Simulation summary

With r2SCAN+U, we obtain for Ba2MnIrO6 [No. 225] a shear modulus of 66 GPa and a Young's modulus of 170 GPa.

With r2SCAN, we obtain for Li2CeO3 [No. 12] a formation energy of -2.7 eV per atom.

In the lab, NaAlH4 (I41/a) shows a formation enthalpy of -116 kJ/mol, or -0.201 eV per atom. Calculations on NaAlH4 [No. 2] with PBE yield a formation energy of -0.1 eV per atom.

With GW (G0W0 from r2SCAN), we obtain for ZnBe2CrN4 [Pmn21] a calculated band gap of 2.5 eV.

With r2SCAN+U+rVV10, we obtain for CsFeTiO4 [No. 216] a density of 3.31 g/cm³.

In experiments on BPS4 (alloy, Ibam), the band gap is 3.3 eV (UV-vis-NIR spectroscopy). In experiments on BPS4 (α, orthorhombic, I222), the density is 2.12 g/cm³ (calculated from measured lattice parameters, X-ray). Calculations on BPS4 [No. 23] with HSE06 yield a calculated least direct gap of 3.99 eV, a density of 1.66 g/cm³ and an energy above competing phases of -47 meV/atom.

With r2SCAN+U, we obtain for CdMn3O4 [No. 215] a magnetic moment of 0.0 μB per atom.

Calculations on VWP2 [No. 194] with r2SCAN yield a magnetic moment of 0.0 μB per atom.

Calculations on MgTi2V2N5 [No. 6] with r2SCAN yield a density of 5.36 g/cm³, an energy above competing phases of 44 meV/atom, a cohesive energy of 5.95 eV/atom and a states at Fermi level of 0.23 per eV per atom.

Calculations on RbSrCaCl5 [No. 46] with DD-r2SCANH with spin-orbit coupling yield a calculated band gap of 8.6 eV.

With r2SCAN, we obtain for Cs2NiF6 [No. 225] a volume of 20 Å³ per atom.

Calculations on ZnGeF6 [P42nm] with HSE06 yield a formation energy of -2.5 eV per atom.

Calculations on Li2PdGa [F-43m] with the RPA on formation and cohesion (on PBEsol's orbitals) yield a cohesive energy by the RPA of 2.81 eV per atom and a formation energy by the RPA of -0.53 eV per atom.

With HSE06, we obtain for La(CN2)F [No. 63] a calculated least direct gap of 3.95 eV.

Calculations on cubic perovskite KBeF3 with HSE06 yield a magnetic moment of 0.0 μB per atom.

In experiments on Zn2SbN3 (alloy, P63mc), the band gap is 1.55 eV (film, 4.25 K, near-band-edge photoluminescence). With HSE06, we obtain for wurtzite-derived Zn2SbN3 a calculated band gap of 1.6 eV.

Calculations on ThUOs2 [No. 166] with PBE yield a magnetic moment of 0.0 μB per atom.

Calculations on NaVTeO6 [R3] with r2SCAN yield a volume of 11 Å³ per atom.

With r2SCAN, we obtain for RbKAu2Te2 [No. 51] a density of 6.00 g/cm³, an energy above competing phases of 1 meV/atom and a cohesive energy of 2.94 eV/atom.

With r2SCAN, we obtain for Li5Cu9Al2Si4 [No. 25] a volume of 12 Å³ per atom.

Calculations on LiBiF4 [No. 125] with r2SCAN+U yield a formation energy of -2.8 eV per atom.

With PBE, we obtain for L21 Rh2MnGe a volume of 14 Å³ per atom.

Calculations on MgRuGa2 [No. 225] (no spin) with r2SCAN yield a density of 7.43 g/cm³, a cohesive energy of 3.57 eV/atom and a states at Fermi level of 0.55 per eV per atom.

With r2SCAN+rVV10, we obtain for Mg5TeO6(TeO3)2 [R3] a formation energy of -2.1 eV per atom.

Calculations on CdTi(BO3)2 [P63/m] with r2SCAN yield a calculated least direct gap of 3.15 eV.

In experiments on GeS2 (phase not stated), the formation enthalpy is -125.4 kJ/mol (298 K). With r2SCAN, we obtain for GeS2 [No. 43] a formation energy of -0.4 eV per atom.

With PBE, we obtain for Co2Sb3As3 [R-3] a magnetic moment of 0.0 μB per atom.

With r2SCAN+rVV10, we obtain for Cs2MnCrO4 [No. 82] a largest atomic moment of 3.80 μB and a magnetisation of 0.24 T.

Calculations on TlTiS2 [No. 160] with r2SCAN+rVV10 yield a magnetic moment of 0.0 μB per atom.

In the lab, BaB4O7 (monoclinic, P21/c) shows a density of 3.57 g/cm³ (single crystal). Calculations on BaB4O7 [No. 155] with r2SCAN yield a density of 3.49 g/cm³, an energy above competing phases of 110 meV/atom and a cohesive energy of 6.59 eV/atom.

Calculations on Ti3Ni [No. 223] with r2SCAN yield a density of 5.63 g/cm³, an energy above competing phases of 32 meV/atom, a cohesive energy of 4.85 eV/atom and a states at Fermi level of 0.87 per eV per atom.

Calculations on CsCo2ClF5 [No. 46] with r2SCAN yield a formation energy of -2.3 eV per atom.